DFT results

| Crystal | Space group | Functional | Result | measured |
|---|---|---|---|---|
| NdTaO4 | P21/c | r2SCAN | shear modulus 50 GPa; Young's modulus E 136 GPa | - |
| orthorhombic SnGe₂Si | Cmcm, orthorhombic | r2SCAN | net magnetization 0.00 μB/atom | - |
| hexagonal Co₂Ni₃Te | P6₃/m, hexagonal | r2SCAN | E_f 0.01 eV per atom | - |
| triclinic Li₃Mg₅Ti₁₄Si₂O₃₂ | P1, triclinic | r2SCAN+U | max. atomic moment 0.70 μB; saturation magnetic polarisation Js 0.00 T; E(lowest non-FM order) − E(FM) -6 meV per magnetic atom | - |
| cubic Tl₂ZnO₄ | Fd3̄m, cubic | HSE06 | net magnetization 0.00 μB/atom | - |
| monoclinic SnS | P2/c, monoclinic | r2SCAN+rVV10 | density 4.96 g/cm^3; energy relative to the most stable decomposition products 44 meV/atom; E_coh per atom 3.75 eV per atom | SnS (Pnma): cohesive energy 3.53 eV per atom (heats of formation); SnS (herzenbergite, Pnma): density 5.22 g/cm³ |
| defect pyrochlore AgSbO₃ | - | HSE06 | theoretical min. direct gap 2.12 eV | optical gap 2.3 eV (at room temperature, by spectroscopic ellipsometry, on a polished pressed pellet) |
| Hf5In2H4 | I4/mmm | r2SCAN | atomic volume 15.2 Å3/atom | - |
| CuVMoO6 | C2/m | r2SCAN+U+rVV10 | atomic volume 11.4 Å3/atom | - |
| tetragonal ZrAu | P4/nmm, tetragonal | r2SCAN | net magnetization 0.00 μB/atom | - |
| trigonal BaBiO₃ | P3̄, trigonal | r2SCAN | E_f -1.83 eV per atom | - |
| Ta5Mo5S2 | Immm | r2SCAN+rVV10 | theoretical electronic band gap of an unsupported layer 0.00 eV | - |
| Pd3B2 | Ia-3 | r2SCAN | density 8.86 g/cm^3; energy relative to the most stable decomposition products 174 meV/atom; E_coh per atom 5.00 eV per atom; D(EF) 0.22 per eV per atom | - |
| fluorite-type PbF₂(111) surface | - | r2SCAN | energy of adsorption of CO using the density functional chosen for this attempt -0.08 eV; bond length of adsorbed CO 1.126 Å | - |
| orthorhombic Ca₂NbO₄ | Pbca, orthorhombic | r2SCAN | net magnetization 0.00 μB/atom | - |
| monoclinic Hf₃GeO₂(AsO₄)₄ | Cm, monoclinic | HSE06 | theoretical band gap 4.88 eV | - |